First-principles data

r2SCAN gives Y5Ga4 (C2/m) (on the lattice of La5Ga4) a mean distance to the nearest neighbour of 2.991 Å and a mean distance from the Y site to its first shell of neighbours of 3.463 Å. PET-OMat-S (machine-learned potential) gives CdLiAgSiSe4 (I-4) a lowest optical phonon at the zone centre (negative if imaginary) of 39.65 cm⁻¹. PBEsol predicts that Be2Hg2MgS5 (I-4m2) has a bulk modulus of 72 GPa. SevenNet-l3i5 (machine-learned potential) gives MoV2CrN4 (P3m1) (P3m1 order with 4% unlike pairs) a volume of 9.1 Å³/atom. PBEsol predicts that PbHgBeSe4 (I-4) (remark: without LO-TO splitting) has a highest zone-center phonon frequency of 499 cm-1. MACE-MPA-0 (machine-learned potential) predicts that InPtLaO6 (P312) has a volume of 14.7 Å³/atom. PBEsol+DMFT gives RuFeCoGa (P42/mmc) a largest lasting moment of a d shell in the paramagnet of 2.580 μB and a largest instantaneous moment of a d shell of 2.800 μB. HSE06 gives HfBaSb2O8 (C2/m) (-1.5% biaxial strain in the (001) plane) a computed band gap of 4.41 eV. MS0 predicts that Sc3PBi2 (P-3m1) (remark: doubtful: it includes the strain energy of another functional's geometry) has a formation energy of -1.01 eV/atom. SevenNet-0 (machine-learned potential) predicts that Cu3POSe3 (Cm) has a lowest optical phonon at the zone centre (negative if imaginary) of 41.28 cm⁻¹. In the lab, Mo (Im-3m) shows a volume of 15.57 Å³/atom (diffraction). r²SCAN-L gives Mo (Im-3m) a volume of 15.8 Å³/atom. LDA predicts that C6H5N3OSe (P21) (at 6 GPa) has a mean electron effective mass of 3.36 m_e. rVV10 gives C6H4BClF3AsO2 (C2/c) a formation energy of -0.73 eV/atom. PBEsol predicts that HfZr3Pb2As2 (P-6m2) has a formation energy of -0.68 eV/atom. LDA predicts that NaBaHgSb (F-43m) has a mean electron effective mass of 0.16 m_e. MS1 predicts that Al2GeSe (I-42d) (-0.8% biaxial strain in the (001) plane) has a computed band gap of 1.59 eV.